Calculated properties

Compound, Symmetry, Case, Theory, Result, experiment
trigonal Hf2OZr2, "P-3m1, no. 164", -, r2SCAN, electronic density of states near the Fermi level (within about 0.2 eV) 0.684 states/eV per atom, -
orthorhombic GeHfO4, "C2221, no. 20", -, PBEsol, bulk modulus K 79 GPa, GeHfO4 (I41/a): bulk modulus 242 GPa
rhombohedral BBr2KO3Zn2, "R32, no. 155", -, DSH, calculated band gap 7.5 eV, optical gap 6.01 eV (UV absorption edge)
33R-CSi, -, -0.5% biaxial strain in the (11-20) plane, PBEsol, lowest zone-center optical phonon frequency (negative if imaginary) 81.84 1/cm; direction-averaged optical dielectric constant 7.163; long-wavelength index of refraction (isotropic average) 2.676, "unstrained CSi (3C, F-43m): electronic permittivity 6.52; unstrained CSi (trigonal): refractive index 2.654 (293 K)"
Cr6N, P-31m, -, PBEsol, lowest zone-center optical phonon frequency (negative if imaginary) 117.4 1/cm, -
rhombohedral S3SeTeZn5, "R3m, no. 160", -, MACE-MPA-0 (machine-learned potential), lowest zone-center optical phonon frequency (negative if imaginary) 32.56 1/cm, -
monoclinic Br2ClNbO, "C2, no. 5", -0.8% uniaxial strain along [100], HSE06+D3(BJ), lowest zone-center optical phonon frequency (negative if imaginary) 42.34 1/cm, -
monoclinic Pb3SSe2, "C2/c, no. 15", -, optB88-vdW, volume 29 Å³/atom, -
tetragonal GeN4SiZn2, "I-4, no. 82", -, r²SCAN+D3(BJ)-ATM, εs 10, -
hcp Ru, P63/mmc, +1% uniaxial strain along [1-100], GFN1-xTB (tight binding), lowest zone-center optical phonon frequency (negative if imaginary) 154.4 1/cm, -
MgCdZn2Te4, R3m, -, MACE-MPA-0 (machine-learned potential), C44 12.72 GPa; ν (Hill average) 0.327; polycrystalline longitudinal sound velocity 3.472 km/s; polycrystalline shear wave velocity 1.761 km/s; ΘD (elastic) 183.7 K, -
trigonal In4PSb3, "P3m1, no. 156", -, LDA, electronic density of states near the Fermi level (within about 0.2 eV) 0.059 states/eV per atom, -
hexagonal AgGaHf4N2, "P-6m2, no. 187", -, PBEsol, calculated band gap 0.0 eV, -
tetragonal AgBa2CuF2Te2, "P-4m2, no. 115", at 3 GPa, SevenNet-l3i5 (machine-learned potential), volume 23 Å³/atom, -
MoPt, P21/m, -, r2SCAN, "electronic density of states near the Fermi level (within about 0.2 eV) 0.790 states/eV per atom; Drude ħω_p (rms average over x, y and z) 6.221 eV; mean ρ0 × λ over crystal directions 7.044 10⁻¹⁶ Ω m²", -
monoclinic C4MoNb2W, "Cm, no. 8", -, r²SCAN+SOC, electronic density of states near the Fermi level (within about 0.2 eV) 0.497 states/eV per atom, -